DFT results

## 4H-Ge, [1-100]–[11-20] shear strain: +5.4%
r²SCAN results
total energy per atom referenced to zero strain: 11.92 meV atom⁻¹
σ_shear: 2.975 GPa

## W₂Mo₂S₇Se (Pm, No. 6), (001) plane strained biaxially by -2.4%, remaining dimensions unchanged
PET-OMAD-S+D3(BJ) (machine-learned potential) results
total energy per atom referenced to zero strain: 19.71 meV atom⁻¹
mean in-plane normal stress in the tension-positive convention: -8.302 GPa

## AgAl (Cmmm, No. 65)
r²SCAN results
E_f: 0.04 eV/atom

## tetragonal CaTiO₃ perovskite, uniaxial strain ε = -3% along [110]
GLLB-SC results
remark: doubtful
m_e*: 1.00 m0

## In₄B₃P₇ (R3m, No. 160)
PBE+D3(BJ) results
remark: doubtful: it includes the strain energy of another functional's geometry
E_f: 0.12 eV/atom

## CuGaSSe (P3m1), +0.5% biaxial strain in the (11-20) plane
PBE results
lattice constant a: 3.947 Å
unit-cell edge length c: 6.444 Å
crystallographic density D_x: 4.689 g/cm³
mean nearest-neighbor separation: 2.360 Å
shortest Ga nearest-neighbour distance: 2.390 Å
longest Ga bond length in the first coordination shell: 2.483 Å

## GaAlO₃ (R3c, No. 161), (10-10) biaxial strain, ε = -1.5%
PBEsol results
calculated energy gap: 4.02 eV
experiment: GaAlO3 (alloy, R-3c): band gap = 6.45 eV (film, XPS energy-loss onset)

## FeCo₂Ni (P4/mmm, No. 123)
PBE results
ρ_0λ within the basal plane: 7.121 10⁻¹⁶ Ω m²
ρλ product along [001]: 6.125 10⁻¹⁶ Ω m²

## In₃Ga₂P₂As₃ (R3m, No. 160), (0001) plane strained biaxially by +1%, remaining dimensions unchanged
WC results
calculated energy gap: 0.00 eV

## FePt₂Ni₄ (R-3m, No. 166)
r²SCAN results
net spin moment: 0.99 Bohr magnetons per atom

## LiEuHfWO₆ (F-43m, No. 216)
PBEsol results
highest spin magnetic moment among all atomic sites: 6.721 Bohr magnetons

## PdTe₂ (P-3m1, No. 164), (0001) biaxial strain, ε = +1.2%
CHGNet 0.3.0 (machine-learned potential) results
volume per atom: 25.6 Å³/atom
experiment: unstrained PdTe2 (P-3m1): volume = 23.90 Å³/atom (113 K, diffraction)

## ordered Cd₀.₅Hg₀.₅S (P3m1, No. 156), (10-10) biaxial strain, ε = +1.6%
Stillinger-Weber (force field) results
lowest zone-center optical phonon frequency (negative if imaginary): 73.39 1/cm

## Pb₃ZrTi₂O₉ (Cmm2, No. 35)
PBEsol results
remark: doubtful: it includes the strain energy of another functional's geometry
E_f: -2.45 eV/atom

## GaAl4P5 (I-4m2), +1% biaxial strain in the (001) plane, other dimensions held
LAK results
calculated energy gap: 2.35 eV

## rock-salt LaSe (Fm-3m, No. 225)
PBEsol results
lattice constant a: 6.019 Å
crystallographic density D_x: 6.636 g/cm³
mean nearest-neighbor separation: 3.010 Å
experiment: a = 6.066 Å (NaCl type)

## Sr2CuO3 (Immm), -0.8% biaxial strain in the (001) plane
PBE results
volume per atom: 14.8 Å³/atom
experiment: unstrained Sr2CuO3 (Immm): volume = 14.54 Å³/atom (diffraction)

## Zr2Pt3Se10 (P-3m1)
GFN1-xTB (tight binding) results
remark: doubtful: it relaxed to a cell whose proportions differ from the given one's by over 8%
volume per atom: 20.7 Å³/atom

## Mg5S4Se (R3m)
LDA results
calculated min. direct gap: 2.615 eV

## Sc₂Se₂Te, atomically thin sheet, isotropic in-plane strain of +3.6%
MACE-MPA-0+D3(BJ) (machine-learned potential) results
lowest zone-center optical phonon frequency (negative if imaginary): 54.91 1/cm

## HfSiO₄ (P2₁/c, No. 14)
HSE06@PBE results
calculated energy gap: 5.03 eV
experiment: HfSiO4 (amorphous): band gap = 6.0 eV

## GeTe (F-43m, No. 216)
PET-OMat-S (machine-learned potential) results
remark: doubtful: it includes the strain energy of another functional's geometry
E_f: 0.16 eV/atom
experiment: GeTe (R3m): formation enthalpy = -7.8 kcal/mol (298 K)

## SrGaSn (P6₃/mmc, No. 194)
r²SCAN results
volume per atom: 28.4 Å³/atom
experiment: volume = 27.91 Å³/atom (diffraction)

## ordered PbS₀.₂₅Se₀.₇₅ (Pmm2, No. 25), relaxed from a Pmm2 structure
r2SCAN+rVV10 results
volume per atom: 28.4 Å³/atom